First-principles data

Q: What does DFT (PBEsol) give for the (0 0 1) face of NaSnF$_{2}$Br (P2$_{1}$/m, monoclinic) (film 7.7 angstroms in thickness)?
A: The calculated smallest direct gap is 3.597 eV.

Task: estimate the HSE06 hybrid DFT result for TiRhAs (F$\bar{4}$3m, cubic).
Answer: calculated smallest direct gap 2.382 eV

Q: What does HSE06 hybrid DFT give for the (1 0 0) face of Rb$_{2}$KTcO$_{4}$ (I$\bar{4}$, tetragonal) (film 12.7 angstroms in thickness)?
A: The calculated smallest direct gap is 1.846 eV.

Task: estimate the HSE06 hybrid DFT result for SrGeF (R$\bar{3}$m, rhombohedral).
Answer: calculated smallest direct gap 1.106 eV

Q: What does r2SCAN meta-GGA give for the (1 0 0) face of YbMgGe (Pnma, orthorhombic) (film 10.8 angstroms in thickness) (remark: doubtful: the gap is so narrow that the bands may be crossed or inverted; 4f levels left out)?
A: The calculated smallest direct gap is 0.144 eV.

Task: estimate the r2SCAN meta-GGA result for the (0 1 0) face of Y$_{2}$ScAlO$_{6}$ (P2$_{1}$/c, monoclinic) (film 8.3 angstroms in thickness).
Answer: calculated smallest direct gap 3.967 eV

Task: estimate the HSE06 hybrid DFT result for CsMgBr3 (P63/mmc).
Answer: calculated smallest direct gap 5.316 eV

Q: What does HSE06 hybrid DFT give for BaSnNb$_{2}$O$_{8}$ (C2/m, monoclinic)?
A: The calculated smallest direct gap is 6.114 eV.

Task: estimate the HSE06+D3(BJ) result for an ultrathin sheet of Hf$_{2}$SeTe$_{3}$ (Pm, monoclinic) (1 layer thick) (remark: doubtful).
Answer: calculated smallest direct gap 0.370 eV

Q: What does r2SCAN meta-GGA give for the (100) surface of Cd2HgTe3 (Pmn21) (6.9 Å film)?
A: The calculated smallest direct gap is 1.554 eV.

Q: What does HISS give for the (0 0 1) face of ScBiO$_{3}$ (P2$_{1}$/c, monoclinic) (film 11.3 angstroms in thickness)?
A: The calculated smallest direct gap is 4.695 eV.

Task: estimate the HSE06 hybrid DFT result for the (1 0 0) face of BaNb$_{2}$O$_{6}$ (Pbam, orthorhombic) (film 6.1 angstroms in thickness).
Answer: calculated smallest direct gap 4.564 eV
When bulk BaNb2O6 (C2221) is measured, the band gap is 3.84 eV (powder, diffuse reflectance).